Calculated properties

BiSbSeTe2 (space group C2/m, #12) was studied in HSE06, where its calculated bandgap energy equals 0.4 eV.
The (10-10) surface plane of MgCdSe2 (space group P63mc, #186) (thickness t = 3.7 Å) was studied in HSE06@PBE, where its calculated bandgap energy equals 3.1 eV.
The (11-20) surface plane of GaAl2N3 (space group P3m1, #156) (thickness t = 9.4 Å) was studied in HSE06@PBE, where its calculated bandgap energy equals 3.5 eV. In the lab, GaAl2N3 (alloy, P63mc) shows a band gap of 4.87 eV (film, optical transmittance and reflectance).
Within HSE06@PBE, α-RbC2N3 is found to have a calculated bandgap energy of 5.8 eV.
Within PBEsol, the (100) surface of AgNiIn (space group I4mm) (6.3 Å film) is found to have a calculated bandgap energy of 0.0 eV.
Within PBEsol, the (10-10) surface plane of HgZnSe2 (space group P63mc, #186) (thickness t = 10.8 Å) is found to have a calculated bandgap energy of 0.5 eV.
La4HfTi3O14 (space group R-3m, #166) was studied in HSEsol, where its calculated bandgap energy equals 4.5 eV.
Within r2SCAN, the (010) surface of TiVO4 (space group Cmmm) (12.9 Å film) is found to have a calculated bandgap energy of 0.0 eV.
The (110) surface plane of rock salt SrSe (space group Fm-3m, #225) (thickness t = 19.7 Å) was studied in HSE06@PBE, where its calculated bandgap energy equals 2.7 eV. When bulk SrSe (Fm-3m) is measured, the band gap is 3.81 eV (single crystal, optical spectra).
The (110) surface plane of rock salt NaBr (thickness t = 6.3 Å) was studied in PBE, where its calculated bandgap energy equals 3.5 eV. When bulk NaBr (Fm-3m) is measured, the band gap is 7.1 eV.
The (010) surface plane of In2GaAlAs4 (space group Cm, #8) (thickness t = 10.4 Å) was studied in HSE06@PBE, where its calculated bandgap energy equals 1.4 eV.
Within HSEsol, RbNaLi2O2 (space group Pmn21) is found to have a calculated bandgap energy of 3.0 eV.